Computed values

compound & symmetry & case & theory & remark & result & experimental value \\
\hline
cobalt copper gallium antimonide (CoCuGaSb) & No. 26 & +1% (001) biaxial strain & DFT (PBEsol) & - & V/N 15.3 Å³/atom & - \\
ordered In0.5Ga0.5Se & No. 187 & - & SevenNet-0+D3(BJ) (machine-learned potential) & - & lowest optical phonon frequency at Γ (imaginary shown as negative) 18.15 1/cm & - \\
Nb-W-Mo-Pt compound NbW6MoPt4 & No. 6 & -1% (010) biaxial strain & DFT (PBEsol) & - & V/N 15.4 Å³/atom & - \\
Mg2CdZnO4 & P4mm & - & DFT (PBE) & - & CBM effective mass 0.24 m0 & - \\
strontium calcium tantalum oxide (SrCaTa2O6) & No. 44 & -2.4% (001) biaxial strain & PET-OMAD-S (machine-learned potential) & - & V/N 12.2 Å³/atom & - \\
wurtzite GaSb & - & - & DFT (PBE) & - & bulk modulus B 45 GPa & GaSb (4-coordinated, F-43m): bulk modulus = 56.1 GPa \\
ZnHfSb2 & R3m & - & DFT (PBE) & - & V/N 32.1 Å³/atom & - \\
Zn7SeSTe5 & No. 8 & - & PET-MAD-S 1.6 (machine-learned potential) & - & bulk modulus B 51 GPa & - \\
NaBiO2 & C2/c & - & DFT (PBE) & - & ρ 6.789 g/cm³; mean NN distance 2.213 angstrom; cell parameter a 7.370 angstrom; b 7.335 angstrom; lattice parameter c 5.979 angstrom; lattice parameter β (conventional cell) 127.0 degrees & a = 7.392, b = 7.255, c = 5.882 Å (diffraction, on the paper's own axes) \\
Al2NP & No. 156 & under biaxial strain of +1.5% in the (0001) plane, other dimensions fixed & DFT (PBE) & - & mean NN distance 2.056 angstrom; shortest center-to-vertex distance in the N coordination polyhedron 1.920 angstrom; maximum first-shell bond length around nitrogen 2.104 angstrom & - \\
Zr2Rh & I4/mcm & - & revTPSS & - & density of states N(E) averaged over approximately E_F ± 0.2 eV 1.377 states/eV per atom & - \\
cobalt nickel silicide (Co3NiSi8) & No. 47 & - & GFN1-xTB (tight binding) & - & V/N 13.9 Å³/atom & - \\
gallium aluminum antimonide (Ga2AlSb3) & No. 156 & - & r2SCAN+rVV10 & - & V/N 28.8 Å³/atom & - \\
scandium indium nitride (Sc2InN3) & No. 164 & - & DFT (PBE) & - & calculated E_g 1.05 eV & - \\
defect chalcopyrite CdGa2S4 & No. 82 & -1.5% uniaxial deformation along [100] & rev-vdW-DF2 & - & calculated E_g 2.07 eV & unstrained CdGa2S4 (I-4): band gap = 3.44 eV (298 K, direct; nature of gap disputed, absorption) \\
cadmium copper cobalt oxide (CdCuCo4O8) & No. 216 & - & DFT (PBE) & - & ΔH_f -1.00 eV/atom & - \\
SiSb2O7 & No. 176 & - & r2SCAN meta-GGA & doubtful & hole effective mass m_h* harmonically averaged over directions 3.016 m0 & - \\
iron aluminum oxide (FeAlO3) & No. 155 & 4 GPa & PET-OMat-S (machine-learned potential) & - & lowest optical phonon frequency at Γ (imaginary shown as negative) 200.2 1/cm & - \\
AuInSn & P3m1 & - & DFT (PBE) & - & ρ 9.534 g/cm³; mean NN distance 2.847 angstrom; cell parameter a 3.735 angstrom; lattice parameter c 6.206 angstrom; mean bond length between the Au site and its 6 nearest neighbours 2.850 angstrom & - \\
ordered In0.5Ga0.5S & No. 187 & -3% uniaxial deformation along [0001] & HSE06@PBE & - & calculated E_g 1.60 eV & - \\
lithium vanadium selenide (LiVSe2) & No. 166 & - & DFT (PBEsol) & - & density of states at the Fermi level 1.482 states/eV per atom; Fermi-surface average of v_F 0.856 10⁵ m/s; DOS spin polarization near E_F 100 %; maximum local spin moment 1.841 μ_B & - \\
MnFePtNi & P4mm & - & PET-OMat-S (machine-learned potential) & - & modulus of rigidity (Hill average) 74.74 GPa; Hill-averaged Young's modulus 196.8 GPa; elastic stiffness coefficient c11 285.2 GPa; elastic stiffness coefficient c12 93.36 GPa; elastic stiffness coefficient c13 150.8 GPa; elastic stiffness coefficient c33 248.0 GPa & - \\
ordered Hg0.5Zn0.5Te & No. 156 & P3m1 configuration, 17% heteroatomic pairs & Stillinger-Weber (force field) & - & V/N 30.9 Å³/atom & - \\
ordered Ge0.25Si0.75 & No. 156 & -2.4% (0001) biaxial strain & GFN1-xTB (tight binding) & - & calculated minimum direct band gap 0.667 eV & - \\